Computed values

Q: What does GGA-PBE give for KCuTiN2 in P-4m2, No. 115?
A: The calculated smallest direct gap is 1.353 eV.

Q: What does r²SCAN give for GaAl2B2As5 in Imm2, No. 44 (ε = -3% along [100], all other strain components zero)?
A: The calculated smallest direct gap is 0.533 eV.

Q: What does PBE+D4 give for GaAl3N4 in Pm (-2% biaxial strain in the (010) plane)?
A: The hole mass (harmonic mean over directions) is 0.672 m_e.

In experiments on unstrained YCu3Te3 (trigonal, P-3), the band gap is 0.72 eV (thermal gap from conductivity).
Q: What does GGA-PBEsol give for YCu3Te3 in R-3, No. 148 (constrained to the YCu3Se3 lattice)?
A: The calculated band gap is 0.0 eV.

Task: estimate the GGA-PBEsol result for Cd3HgSTe3 in Pm (+0.5% biaxial strain in the (100) plane).
Answer: longest distance from S to its first shell of neighbours 2.651 Å and strain normal to the (100) plane -0.392 %

In the lab, PbS (Fm-3m) shows a highest zone-centre phonon of 65.04 cm⁻¹ (300 K, zone-centre TO phonon).
Q: What does GGA-PBE give for galena (lead sulphide) (remark: without LO-TO splitting)?
A: The highest zone-center phonon is 44 cm-1.

Task: estimate the GGA-PBE result for GaAl2N3 in I-4m2, No. 119.
Answer: volume 11 Å³/atom

Q: What does GGA-PBEsol give for Sc2AlN3 in Immm, No. 71 (+1% equibiaxial strain in (001))?
A: The calculated smallest direct gap is 1.584 eV.

Q: What does GGA-PBEsol give for Al2InGa3As6 in P31m (+1.6% biaxial strain in the (0001) plane)?
A: The strain normal to the (0001) plane is -0.689 %.

Q: What does HSE06@PBE give for Sr2ZnN2 in I4/mmm, No. 139 (+1% equibiaxial strain in (001))?
A: The calculated band gap is 1.8 eV.

Q: What does GGA-PBE give for alpha-PbO2-type magnesium hydride (+1% equibiaxial strain in (001)) (remark: without LO-TO splitting)?
A: The highest zone-center phonon is 1435 cm-1.

Task: estimate the GGA-PBEsol result for BaTi3O6 in P4/mmm.
Answer: lattice constant a 3.912 Å, lattice constant c 7.621 Å, density 5.366 g/cm³ and mean distance to the nearest neighbour 2.061 Å